First-principles data

Formula & Space group & Case & observed & Method & Remark & Result \\
\hline
CdPbSSe & R3m, no. 160 & Sb substitutional on Pb (SbPb), 1/7 substitution & - & PET-MAD-S 1.6 (machine-learned potential) & - & substitution energy 1.38 eV \\
Al4GaInN6 & Cm, no. 8 & - & - & DFT (PBEsol) & - & mean electronic dielectric constant ε_∞ 5.239; long-wavelength refractive index n_∞ averaged over polarisation directions 2.289 \\
pyrite-type PtSb2 & Pa-3, no. 205 & Ga substitutional on Sb (GaSb), 1/32 substitution & - & r2SCAN+D3(BJ)-ATM & doubtful: it includes the strain energy of another functional's geometry & substitution energy 0.80 eV \\
SiSeS & Pban, no. 50 & Br substitutional on Se (BrSe), 1/16 substitution & - & PBE+D3(BJ) & - & lattice parameter along the a axis 5.655 Å; b lattice parameter 9.627 Å; c lattice constant 11.47 Å; mean dopant–neighbour distance over the 2 closest atoms 2.671 Å; volume change per atom 1.055 % \\
InSc3N4 & P4/mmm, no. 123 & - & - & PET-OMat-S (machine-learned potential) & - & cell volume per atom 11.9 Å³/atom \\
NbTiO4 & I-4m2 & (100) surface, 7.8 Å film & - & HSE03 & - & computed E_g 0.00 eV \\
Pt2ZrHfSe8 & - & 2D form & - & PET-OMat-S (machine-learned potential) & - & E_mix (reference: ZrPtSe4 and HfPtSe4 sheets of the same type) -0.222 meV atom⁻¹ \\
graphite (C) & P63/mmc, no. 194 & 2D form, 4L & - & rev-vdW-DF2 & - & energy of cleavage 0.39 J/m2 \\
CdMg3 (0001) surface & P63/mmc, no. 194 & thickness t = 10.1 Å & - & DFT (r2SCAN) & doubtful & total DOS at the Fermi energy 0.269 states/eV per atom \\
SnGe & P63mc, no. 186 & As substitutional on Ge (AsGe), 1/18 substitution & - & DFT (r2SCAN) & - & lattice parameter along the a axis 4.330 Å; c lattice constant 7.119 Å; mean dopant–neighbour distance over the 4 closest atoms 2.709 Å; volume change per atom 0.485 % \\
NiAg3 & Pm-3m & - & - & PET-OMat-S (machine-learned potential) & - & formation enthalpy 0.17 eV atom⁻¹ \\
m-ZrLi2O3 (010) surface & - & thickness t = 9.1 Å & bulk ZrLi2O3 (C2/c): smallest direct gap 5.5 eV (powder, UV-vis diffuse reflectance) & HSE06@PBE & - & computed E_g^dir 5.049 eV \\